Simulation summary

Crystal & Space group & Case & Functional & Result & experiment \\
\hline
trinickel silicide & R-3m, #166 & biaxially strained by +1.2% in the (111) plane & PBEsol & cell length a 4.953 Å; unit-cell parameter c 5.949 Å & - \\
delafossite PdCoO2 & R-3m, #166 & (11-20) face, t_film = 8.6 Å & PBEsol & WF 4.6 eV & PdCoO2 (R-3m): work function 7.8 eV (single crystal, (0001) face, scanning tunnelling microscopy) \\
copper indium diselenide & Pmn21, #31 & (100) face, t_film = 4.1 Å & PBE & computed band-gap energy 0.5 eV & bulk CuInSe2 (phase not stated): band gap 1.03 eV (single crystal, listed with 7.7 K photoluminescence data) \\
Th2CoN3 & Immm, #71 & (100) face, t_film = 7.0 Å & PET-OMat-S (machine-learned potential) & specific surface energy 1.6 J/m^2 & - \\
alpha-PbO2-type SnO2 & Pbcn & (100) surface, 9.6 Å film & PBE & E_vac − E_CBM 6.9 eV & SnO2 (P42/mnm): electron affinity 4.8 eV \\
hexagonal molybdenum phosphide & - & (11-20) face, t_film = 8.1 Å & PBE & specific surface energy 2.4 J/m^2 & - \\
NaSbTe2 & R-3m & neutral Te vacancy, 28-atom cell, from the pure elements & PBEsol & formation energy E_f 1.8 eV & - \\
chalcopyrite cadmium germanium phosphide & I-42d, #122 & - & PBEsol & average volume per atom 22 A^3/atom & volume 22.15 Å³/atom (diffraction) \\